Calculated properties

In2FeSi [Cm] | DFT-r2SCAN | heat of formation -0.04 eV atom⁻¹
Pb3Se4 [P21] | r²SCAN+rVV10 | heat of formation -0.56 eV atom⁻¹
B19 PtV | DFT-r2SCAN | heat of formation -0.66 eV atom⁻¹
Mo2O5 (dimolybdenum pentoxide) [C2/c] | r²SCAN+rVV10 | heat of formation -2.11 eV atom⁻¹
Sm2La3Ca11O14 [P4/mmm] | r²SCAN0 | heat of formation -2.95 eV atom⁻¹
BeP2O6 (beryllium polyphosphate) [I-42d] | DFT-r2SCAN | heat of formation -2.50 eV atom⁻¹
VZrTbO6 [P2/c] | DFT-r2SCAN | heat of formation -3.41 eV atom⁻¹
Sn3Si3Bi [P1] | DFT-r2SCAN | heat of formation 0.07 eV atom⁻¹
TiAl2S4 [C2] | r²SCAN+rVV10 | heat of formation -1.33 eV atom⁻¹
InPd2F7 [P21212] | DFT-r2SCAN | heat of formation -1.96 eV atom⁻¹
GeTeS [Cc] | r²SCAN+rVV10 | heat of formation -0.18 eV atom⁻¹
Bi4Ni2Mg [Cmcm] | r²SCAN+rVV10 | heat of formation -0.12 eV atom⁻¹
Nb2O3 (diniobium trioxide) [C2/c] | DFT-r2SCAN | heat of formation -2.55 eV atom⁻¹
rock-salt yttrium monoarsenide [Fm-3m] | r²SCAN+rVV10 | heat of formation -1.83 eV atom⁻¹; vs experimental value: formation enthalpy = -324 kJ/mol (298 K, thermochemical tables)
Nb2VO7 [Pnna] | r²SCAN+U+rVV10 | heat of formation -2.77 eV atom⁻¹
Mo19O49 [P1] | r²SCAN+U | heat of formation -1.92 eV atom⁻¹
HfMnF6 [Fm-3m] | DFT-r2SCAN | heat of formation -3.63 eV atom⁻¹
Ti2Rb4NH2OF15 [P1] | DFT-r2SCAN | heat of formation -2.86 eV atom⁻¹
MoNb7Ti2Te16 [P-6m2] | DFT-r2SCAN | heat of formation -0.58 eV atom⁻¹
MoWZrO7 [Cm] | r²SCAN+rVV10 | heat of formation -2.57 eV atom⁻¹
WZ indium monoarsenide | r²SCAN+rVV10 | heat of formation -0.35 eV atom⁻¹; vs experimental value: InAs (F-43m): formation enthalpy = -58.6 kJ/mol (298 K)
VLuO3 perovskite | r²SCANh | heat of formation -3.38 eV atom⁻¹
PtY2Se4 [P42/n] | r²SCAN+rVV10 | heat of formation -1.61 eV atom⁻¹
Y2CaBa2C3 [P-1] | DFT-r2SCAN | heat of formation -0.22 eV atom⁻¹